First-principles data

* ScMo2Al4 [I4/mmm], (101) surface, 4.1 Å film: PBEsol+DMFT calculated VBM–CBM gap 0.00 eV
* CdGaSbSe [R3m]: DFT-PBEsol (remark: doubtful: the gap is so narrow that the bands may be crossed or inverted) calculated VBM–CBM gap 0.10 eV
* rhombohedral InBiSe2 [R3m, #160]: DFT-HSE06 calculated VBM–CBM gap 0.81 eV
* orthorhombic Ag2Zn4AlGaO8 [Amm2, #38]: AK13 calculated VBM–CBM gap 1.33 eV
* monoclinic Ca2PtAu(110) surface [P21/m, #11], film thickness 10.2 Å: HISS calculated VBM–CBM gap 0.00 eV
* tetragonal SrRu2Ge2(101) surface [I4/mmm, #139], film thickness 4.0 Å: DFT-PBEsol calculated VBM–CBM gap 0.00 eV
* tetragonal MnFe8(100) surface [I4/mmm, #139], film thickness 8.4 Å: WC calculated VBM–CBM gap 0.00 eV
* Ir4Ni5 [I4/mmm], (110) surface, 22.0 Å film: DFT-HSE06 calculated VBM–CBM gap 0.00 eV
* V3Te2 [I4/mmm], sheet, 1 layer: rVV10 calculated VBM–CBM gap 0.00 eV
* monoclinic Zr2AlN [C2/m, #12]: r2SCAN+D3(BJ) calculated VBM–CBM gap 0.00 eV
* InP: DFT-r2SCAN calculated VBM–CBM gap 1.04 eV [experimental value: band gap = 1.35 eV (cubic (-43m))]
* TiMnIrZn, (110)-oriented film, thickness ≈ 8 Å: PBEsol+DMFT calculated VBM–CBM gap 0.00 eV
* monoclinic CdGePAs(010) surface [Cc, #9], film thickness 12.4 Å: HSEsol calculated VBM–CBM gap 1.37 eV
* monoclinic Y2CrMoCSi2(010) surface [Cm, #8], film thickness 7.4 Å: DFT-HSE06 calculated VBM–CBM gap 0.00 eV
* rutile TiO2 [P42/mnm], (110) surface, 9.8 Å film: SCAN calculated VBM–CBM gap 1.71 eV [experimental value: bulk TiO2 (rutile, P42/mnm): band gap = 3.0 eV]
* monoclinic ZrO2 [P21/c], (001) surface, 5.2 Å film: DFT-PBEsol calculated VBM–CBM gap 3.93 eV [experimental value: bulk ZrO2 (P21/c): band gap = 5.5 eV]
* TlInAs2P4Se12 [P1]: DD-r2SCANH calculated VBM–CBM gap 2.05 eV
* triclinic V2SeS3N6Cl4 [P1, #1]: optB88-vdW calculated VBM–CBM gap 0.69 eV
* hexagonal PtS2 [P63mc, #186], 2D sheet, 1-layer slab: rev-vdW-DF2 calculated VBM–CBM gap 1.77 eV [experimental value: PtS2 (P-3m1): optical gap = 1.6 eV (nanostructure, 1 layer)]
* BeGeN2 [Pna21], (100) surface, 10.3 Å film: HISS calculated VBM–CBM gap 3.23 eV [experimental value: bulk BeGeN2 (Pmc21): band gap = 4.9 eV (powder, diffuse reflectance)]
* monoclinic Al5P3As2(010) surface [Cm, #8], film thickness 3.9 Å: HISS calculated VBM–CBM gap 3.18 eV
* rhombohedral Nb2CrMo3 [R-3m, #166]: HSE12s calculated VBM–CBM gap 0.00 eV
* monoclinic V6Mo2Mn(010) surface [C2/m, #12], film thickness 6.4 Å: WC calculated VBM–CBM gap 0.00 eV
* cubic ScIrCoSn(110) surface [F-43m, #216], film thickness 8.9 Å: DFT-HSE06 calculated VBM–CBM gap 0.00 eV
* orthorhombic CoNiSi [Pnma, #62]: HSE03 calculated VBM–CBM gap 0.00 eV
* Nb2VC2 [C2/m], (001) surface, 5.5 Å film: r2SCAN+D3(BJ)-ATM+SOC calculated VBM–CBM gap 0.00 eV
* Ba3Pd2Cd2 [Immm]: DFT-PBEsol (remark: doubtful: it relaxed to a cell whose proportions differ from the given one's by over 8%) calculated VBM–CBM gap 0.00 eV
* SrPdGa4 [Cmcm]: DFT-HSE06 calculated VBM–CBM gap 0.00 eV
* monoclinic FePSe(001) surface [P21/c, #14], film thickness 7.9 Å: HISS calculated VBM–CBM gap 0.00 eV
* orthorhombic Ti5Si(100) surface [Cmmm, #65], film thickness 5.9 Å: HISS calculated VBM–CBM gap 0.00 eV
* Nb6AlGa [Pm-3]: HISS calculated VBM–CBM gap 0.00 eV
* monoclinic GeSi5 [P2/c, #13]: DFT-HSE06 calculated VBM–CBM gap 1.08 eV